Simulation summary

| Compound | Symmetry | Case | observed | Method | Remark | Volume [Å³/atom] |
|---|---|---|---|---|---|---|
| NbO (niobium oxide) | #187 | - | NbO (Pm-3m): volume 12.44 Å³/atom (diffraction) | MS2 | - | 11.1 |
| Cs2ZrF6 (cesium zirconium fluoride) | #164 | - | volume 19.81 Å³/atom (diffraction) | optB88-vdW | - | 19.4 |
| SrIrZn2 | R3m | - | - | HSE | - | 22.5 |
| HfZrZnIn | I4/mmm | at 15 GPa | - | rMS-RPBEl | - | 17.6 |
| ordered Cd0.5Hg0.5S | #5 | -1.2% equibiaxial strain in (010) | - | r²SCAN | - | 22.5 |
| Ga3AlPN3 | #6 | - | - | HSE | - | 13.1 |
| Sr3Ca3Ga4As8 | C2 | - | - | r2SCAN+D3(BJ) | - | 25.2 |
| ordered Mg0.6Zn0.4Te | #119 | +1.5% axial strain in the [001] direction | - | DFT-LDA | - | 30.8 |
| intermetallic TaMoCo2 | #65 | - | - | GGA-PBEsol | - | 13.0 |
| ZrTiVO (zirconium titanium vanadium oxide) | #71 | - | - | PET-OMat-S (machine-learned potential) | - | 14.9 |
| α-Ti | #194 | - | volume 17.66 Å³/atom (diffraction) | MS-B86bl | - | 17.4 |
| Si5C | #156 | - | - | optPBE-vdW | - | 17.2 |
| AgCu2AsSe4 | #31 | - | - | MACE-MPA-0 (machine-learned potential) | - | 23.6 |
| delta1-MoN | - | - | MoN (P63mc): volume 10.01 Å³/atom (diffraction) | AM05 | - | 9.9 |
| MgLaZn2Ge2 (magnesium lanthanum zinc germanide) | #164 | - | - | GGA-PBEsol | - | 19.3 |
| intermetallic MgNi | #123 | - | - | HISS | - | 13.6 |
| V2H | C222 | - | - | PET-OMAD-S (machine-learned potential) | - | 9.5 |
| intermetallic Mo2NiAl3 | #166 | - | - | MS-B86bl | - | 13.8 |
| Ag2CdSiS4 | #121 | - | - | r2SCAN+D3(BJ)-ATM+SOC | - | 22.0 |
| CdSn3O4 (cadmium tin oxide) | #38 | - | - | HSE06+D3(BJ) | - | 16.2 |
| intermetallic ZrFe4Pd | #216 | - | - | GGA-PBEsol | - | 13.0 |
| intermetallic WMoRu3Rh3 | #38 | - | - | GGA-PBEsol | - | 13.8 |
| intermetallic IrIn2 | #123 | - | - | r2SCAN-L | - | 20.8 |
| Mg2Mn5Se2Te5 | #160 | - | - | r²SCAN | not the ground state | 30.7 |